{"compound": "monoclinic MoReS₂Te₂", "space_group": "Cm", "system": "2D slab, 2-layer", "method": "r2SCAN+rVV10", "remark": "doubtful", "work function [eV]": 3.98}
{"compound": "Bi2Sb2Se3S3", "space_group": "Pm", "method": "PBE+D3(BJ)", "remark": "doubtful: the gap is so narrow that the bands may be inverted", "mean electron mass [m_e]": 0.27}
{"compound": "hexagonal PaPt₃(0001)", "space_group": "P6₃/mmc", "system": "7.5 Å thick", "method": "DFT-LDA", "remark": "doubtful: it includes the strain energy of another functional's geometry", "surface energy [J/m2]": 1.66}
{"compound": "monoclinic RuNiGe₂(0 0 1)", "space_group": "P2₁/m", "system": "12.6 Å thick", "method": "GGA-PBEsol", "mean distance to the nearest neighbour [Å]": 2.372, "distance between the film's outermost nuclei [Å]": 11.64, "shortest distance between two atoms [Å]": 2.326}
{"compound": "rhombohedral MgSiO₃ (magnesium metasilicate)", "space_group": "R32", "system": "neutral oxygen monovacancy (V_O) (next to 2 Mg and 2 Si), 40-atom supercell, referenced to the pure elements", "method": "MACE-MPA-0 (machine-learned potential)", "defect formation energy [eV]": 6.77}
{"compound": "rhombohedral Al₂S₃ (aluminum sulfide)", "space_group": "R3̄c", "system": "(101̄0)-oriented surface, 3.5 Å thick", "method": "HSE", "electron affinity [eV]": 2.95}
{"compound": "monoclinic ordered Ga₂SeS₀.₅Te₁.₅", "space_group": "Cm", "method": "PBE+D3", "density of states within about 0.4 eV of the Fermi level [states/eV per atom]": 0.247}
{"compound": "GaSb (gallium antimonide)", "system": "(1 1 0)-oriented surface, 11.0 Å thick", "method": "GGA-PBE", "surface energy [J/m2]": 0.45}
{"compound": "monoclinic Ti₅NbN₆(1 0 0)", "space_group": "C2/m", "system": "9.0 Å thick", "method": "optB88-vdW", "remark": "doubtful: it includes the strain energy of another functional's geometry", "surface energy [J/m2]": 2.92}
{"compound": "Ta2WMoC4", "space_group": "Amm2", "system": "neutral C vacancy (next to 1 Mo, 3 Ta and 2 W), 24-atom cell", "method": "GGA-PBEsol", "density of states within about 0.4 eV of the Fermi level [states/eV per atom]": 0.478}
{"compound": "rhombohedral SiC (silicon carbide)", "space_group": "R3m", "system": "neutral carbon monovacancy (V_C), -1% biaxial strain in the (111) plane, 54-atom supercell", "method": "DFT-LDA", "remark": "doubtful: the moment doesn't fit the electron count, so bands are partly filled on this k-mesh", "net spin moment of the cell [μB]": 1.774, "largest spin moment on one atom [μB]": 0.285}
{"compound": "orthorhombic ordered Zr₀.₅Ti₀.₅O₂(0 1 0)", "space_group": "P2₁2₁2", "system": "5.1 Å thick", "method": "GGA-PBE", "surface energy [J/m2]": 0.90}
{"compound": "orthorhombic PbSi₂Ge₃", "space_group": "Imm2", "system": "arsenic at the germanium position (As_Ge) (next to 2 Pb and 2 Si), doped with 3.7% arsenic", "method": "GGA-PBE", "density of states within about 0.4 eV of the Fermi level [states/eV per atom]": 0.118}
{"compound": "InTe", "space_group": "Fm-3m", "system": "(110) surface, 11.1 Å film", "method": "PET-OMat-S (machine-learned potential)", "surface energy [J/m2]": 0.25}
{"compound": "cubic Ge (germanium)", "space_group": "Ia3̄", "method": "revPBE", "density of states within about 0.2 eV of the Fermi level [states/eV per atom]": 0.197}
{"compound": "tetragonal ordered Hf₀.₇₅Zr₀.₂₅O₂", "space_group": "I4̄2m", "system": "neutral hafnium monovacancy (V_Hf) (site 1 of 2), calculated in a cell of 24 atoms", "method": "GGA-PBEsol", "mean outward shift of the defect site's first shell of neighbours [Å]": 0.277, "largest shift of a host atom [Å]": 0.368}
{"compound": "Ta5VC6", "space_group": "C2/m", "method": "GGA-PBEsol", "density of states within about 0.4 eV of the Fermi level [states/eV per atom]": 0.342}
{"compound": "trigonal HfZrCN", "space_group": "P3m1", "method": "SevenNet-l3i5 (machine-learned potential)", "lowest optical phonon at the zone centre (negative if imaginary) [cm⁻¹]": 152.4}
{"compound": "TiVGeSi3", "space_group": "C2", "system": "(100) surface, 8.3 Å film", "method": "MACE-MPA-0 (machine-learned potential)", "surface energy [J/m2]": 1.63}
{"compound": "rhombohedral ordered Ga₀.₂Al₀.₈P(112̄0)", "space_group": "R3m", "system": "5.8 Å thick", "method": "GGA-PBE", "mean distance to the nearest neighbour [Å]": 2.354, "distance between the film's outermost nuclei [Å]": 4.311, "shortest distance between two atoms [Å]": 2.332}
{"compound": "monoclinic MoSTe", "space_group": "Cm", "system": "2D slab, 1 monolayer", "method": "PBE0@PBE", "remark": "doubtful", "electron affinity [eV]": 2.91}
{"compound": "C40 niobium disilicide", "space_group": "P6₂22", "method": "WC", "density of states within about 0.4 eV of the Fermi level [states/eV per atom]": 0.329}
{"compound": "monoclinic ordered Mg₀.₇₅Zn₀.₂₅O", "space_group": "C2/m", "system": "nitrogen at the oxygen position (N_O) (next to 5 Mg and 1 Zn), doped with 12.5% nitrogen", "method": "RPBE", "net spin moment of the cell [μB]": 1, "largest spin moment on one atom [μB]": 0.215}
{"compound": "monoclinic Fe₃Co₄Ni₅", "space_group": "Pm", "method": "SevenNet-0 (machine-learned potential)", "shear modulus (Hill average) [GPa]": 46.37, "Young's modulus (Hill average) [GPa]": 125.9, "Poisson's ratio (Hill average)": 0.357}
{"compound": "monoclinic SbAs₄", "space_group": "C2/m", "method": "GGA-PBE", "density of states within about 0.4 eV of the Fermi level [states/eV per atom]": 0.155}
{"compound": "NiGe (nickel germanide)", "system": "thin (001)-oriented layer, approximately 9 Å thick", "method": "r²SCAN", "work function [eV]": 4.61}
{"compound": "cubic TiNbRu₂(1 1 0)", "space_group": "Fm3̄m", "system": "8.7 Å thick", "method": "DFT-LDA", "density of states within about 0.2 eV of the Fermi level [states/eV per atom]": 0.728}
{"compound": "orthorhombic RhIrO₄(1 0 0)", "space_group": "Cmmm", "system": "9.6 Å thick", "method": "r²SCAN", "density of states within about 0.2 eV of the Fermi level [states/eV per atom]": 0.716}
{"compound": "4H-silver", "method": "GGA-PBE", "volume [Å³/atom]": 17.8, "expt.": "volume = 18.04 Å³/atom (diffraction)"}
{"compound": "orthorhombic ScVTa₂O₈", "space_group": "Imm2", "method": "SCAN", "remark": "doubtful: it includes the strain energy of another functional's geometry", "energy of mixing from VTaO4 and ScTaO4 in the I41md structure [meV/atom]": 26.11}
{"compound": "cubic Na₃CaYSe₄", "space_group": "P4̄3m", "system": "strontium at the yttrium position (Sr_Y), 1/4 substitution", "method": "PET-OMat-S+D3(BJ) (machine-learned potential)", "substitution energy [eV]": 0.62}
{"compound": "trigonal TiSnS₃Se", "space_group": "P3m1", "system": "vanadium at the titanium position, 1/4 substitution", "method": "GGA-PBE", "remark": "doubtful: the moment doesn't fit the electron count, so bands are partly filled on this k-mesh", "net spin moment of the cell [μB]": 1.25, "largest spin moment on one atom [μB]": 1.478}